DFT results

Cr3Se4, sheet / PW91 / calculated energy band gap 0.00 eV
hexagonal Pd2Ge (P-62m), +4.5% biaxial strain in the (10-10) plane, other dimensions held / DFT (PBEsol) / calculated energy band gap 0.00 eV
HfZrSe4, freestanding sheet / HSE06@PBE / calculated energy band gap 1.24 eV
2H-WSe2 / HSE06@PBE / calculated energy band gap 1.26 eV; vs measured: band gap 1.2 eV (indirect)
Ruddlesden-Popper Sr2ZrO4 (I4/mmm), +2.4% biaxial strain in the (001) plane / r2SCAN meta-GGA / calculated energy band gap 3.52 eV
Sr2BiNbO6 (Pmm2, orthorhombic) / HSE06@PBE / calculated energy band gap 2.75 eV
BiAlO3 (P63/mmc) / DFT (PBE) / calculated energy band gap 1.41 eV
BaSrHf2O6 (P4/mmm, tetragonal), +2% isotropic strain within the (100) plane / DFT (PBE) / calculated energy band gap 3.49 eV
chalcopyrite MgSiP2 / HSE06@PBE / calculated energy band gap 1.93 eV; vs measured: band gap 2.03 eV (chalcopyrite)
δ-WN (P-6m2), +0.8% biaxial strain in the (0001) plane / DFT (PBE) / calculated energy band gap 0.00 eV
anatase TiO2, +3% biaxial strain in (001), no Poisson relaxation / LDA (VWN) / calculated energy band gap 1.90 eV; vs measured: unstrained TiO2 (anatase, I41/amd): band gap 3.2 eV (bulk)
Ga2AlN3 (P3m1) / DFT (PBEsol) / calculated energy band gap 2.10 eV; vs measured: Ga2AlN3 (alloy, P63mc): band gap 4.09 eV (film, photoluminescence peak)
InB2N2Sb (P3m1, trigonal), 6 GPa / r2SCAN+rVV10 / calculated energy band gap 0.00 eV
MoCrB8 (C2/m, monoclinic), uniaxial [010] strain of +1.6% / DFT (PBEsol) / calculated energy band gap 0.00 eV
BP, sheet / WC / calculated energy band gap 0.89 eV
BN (P-6m2), -2.4% biaxial strain in the (0001) plane, other dimensions held / HSE06@PBE / calculated energy band gap 5.82 eV; vs measured: unstrained BN (P-6m2): optical gap 6.04 eV (deep-UV cryogenic micro-photoluminescence of the exciton)
VReS4 (P-6m2, hexagonal), 6 GPa / vdW-DF-C09 / calculated energy band gap 0.00 eV
Cd4Zn2SSe5 (P3m1, trigonal) / r2SCAN meta-GGA / calculated energy band gap 1.16 eV
Sc2InYN4 (P2/m, monoclinic) / DFT (PBE) / calculated energy band gap 0.82 eV
TiTaSi4 (Amm2, orthorhombic) / LAK / calculated energy band gap 0.00 eV
Zr2OsCu (P4/mmm, tetragonal), uniaxial [110] strain of +0.8% / DFT (PBE) / calculated energy band gap 0.00 eV
SbTe3 (R3m) / PBE+D3 / calculated energy band gap 0.00 eV
MgSiN2 (R3m), +1.5% biaxial strain in the (0001) plane / HSE06@PBE / calculated energy band gap 2.66 eV; vs measured: unstrained MgSiN2 (wurtzite-type superstructure, orthorhombic, Pna21): band gap 5.6 eV (powder, X-ray absorption and emission spectroscopy)
InAlN2 (P3m1, trigonal), uniaxial [0001] strain of -0.75% / HSE06@PBE / calculated energy band gap 2.14 eV; vs measured: Al0.5In0.5N (alloy, wurtzite, P63mc): optical gap 2.56 eV (film, sputtered on sapphire, degenerate n-type 10^20-10^21 cm-3, Burstein-Moss shifted)
Ti4Si3Ge (Pmmm, orthorhombic), +2% biaxial strain in (010), no Poisson relaxation / DFT (PBEsol) / calculated energy band gap 0.00 eV
Cs2TeI6 (Fm-3m, cubic), uniaxial [111] strain of +1% / PBE0@PBE / calculated energy band gap 2.44 eV; vs measured: unstrained Cs2TeI6 (Fm-3m): band gap 1.5 eV (powder, 300 K, UV-vis absorption)
W2MoGeSi5 (Cm, monoclinic), +1.5% biaxial strain in (001), no Poisson relaxation / DFT-LDA / calculated energy band gap 0.00 eV
WMo3S8 (Cm, monoclinic), uniaxial [010] strain of -2% / HSE06@PBE / calculated energy band gap 1.31 eV
Ge5Si3 (P3m1, trigonal), +0.5% isotropic strain within the (0001) plane / DFT (PBE) / calculated energy band gap 0.26 eV
rock-salt AgF, uniaxial [001] strain of +2.4% / TPSS / calculated energy band gap 0.00 eV; vs measured: unstrained AgF (rocksalt, Fm-3m): band gap 2.8 eV (indirect)
SrPbZr2O6 (Pmm2, orthorhombic), same cell size and shape as CaPbZr2O6 / HSE06@PBE / calculated energy band gap 4.88 eV
Pb2TiSnO6 (R3m, rhombohedral) / r2SCAN meta-GGA / calculated energy band gap 2.93 eV